DFT results

Compound  Symmetry  System  Functional  Result  experiment
Zn₂Cd₂MgS₅  R3m  P = 6 GPa  PBE  minimum optical phonon frequency ω_min at the Γ point (imaginary modes negative) 28.71 1/cm; mean high-frequency relative permittivity 5.554; mean long-wavelength refractive index 2.357  -
FeMnO₃  R3c  P = 12 GPa  PBE+U  net spin moment 1.72 μ_B/atom  -
Pd₂TiZrSi₄  Pm  -  PBEsol  a 4.842 angstrom; unit-cell parameter b 3.736 angstrom; cell length c 6.727 angstrom; ρ_calc 6.335 g/cm³; avg. NN distance r_NN 2.474 angstrom; angle β between the conventional lattice vectors a and c 90.30 °  -
TiSc₂SrO₆  Imm2  lattice parameters set to BaSc₂TiO₆ values  PBEsol  minimum optical phonon frequency ω_min at the Γ point (imaginary modes negative) 111.9 1/cm; mean high-frequency relative permittivity 4.842; mean long-wavelength refractive index 2.200  -
TaNbS2Se2  P3m1  -  PBE+D3(BJ)  formation enthalpy -1.01 eV per atom  -
sodium tantalate (NaTaO₃)  P4/mbm  P = 8 GPa  LDA  atomic volume 11.0 Å³/atom  NaTaO3 (Pnma) at ambient pressure: volume 11.74 Å³/atom (diffraction)
Fe₂OSeI₂  P4mm  -  PBE  D(E) averaged from about 0.2 eV below to about 0.2 eV above E_F 0.912 states/eV per atom; spin polarization near the Fermi level -35.04 %; max. atomic spin moment m_s 2.316 μB  -
2H-copper gallium oxide  -  -  PET-OMAD-S (machine-learned potential)  atomic volume 10.9 Å³/atom  CuGaO2 (R-3m): volume 11.32 Å³/atom (diffraction)